Within RPA, on RPBE's structures, the (111) surface of ZrAl2 in Fd-3m (sites: 2) is found to have an adsorption energy of CO in the random phase approximation of -1.71 eV.

IrVO4 in P21 was studied in r2SCAN+U, where its calculated density equals 8.30 g/cm3, its ΔE vs. competing phases equals 27 meV/atom and its DOS at the Fermi level equals 0.15 per eV per atom.

Ti<sub>2</sub>NiPd<sub>5</sub>(111) surface in Cmcm (no spin) was studied in r2SCAN, where its surface energy σ equals 2.02 J/m2.

Within HSE06+D3, WSeS in P-6m2 is found to have a calculated bandgap energy of 1.24 eV. Measurements on WSeS (P3m1) find an optical gap of 1.84 eV (film, 1 layer, photoluminescence band centre).

GeSi4As in R-3m was studied in r2SCAN+D4, where its layer exfoliation energy equals 34.8 meV/Å² and its exfoliation energy without dispersion correction equals 22.2 meV/Å².

Within r2SCAN, the (210) surface of Ag16Mg7SnGe8Se32 in P-4 is found to have a surface energy σ of 0.40 J/m2.

Within r2SCAN, LiSrAs in P-6m2 is found to have a calculated bandgap energy of 1.05 eV.

KBaHgS2F in Pmmn was studied in r2SCAN+rVV10, where its calculated density equals 5.22 g/cm3, its ΔE vs. competing phases equals 55 meV/atom and its E<sub>coh</sub> per atom equals 3.71 eV/atom.

Within HSE06, MgAu<sub>2</sub>SnO<sub>4</sub> in C2/c is found to have a magnetic moment of 0.00 μB/atom.

HfTaMoC<sub>3</sub> in Cmcm was studied in r2SCAN, where its calculated density equals 12.19 g/cm3, its ΔE vs. competing phases equals 21 meV/atom, its E<sub>coh</sub> per atom equals 7.78 eV/atom and its DOS at the Fermi level equals 0.06 per eV per atom.

Within r2SCAN, NdCo2Al in #12 is found to have a formation energy of -0.19 eV/atom.

GaAlN<sub>2</sub> in P3m1 was studied in r2SCAN+rVV10, where its formation energy equals -1.19 eV/atom.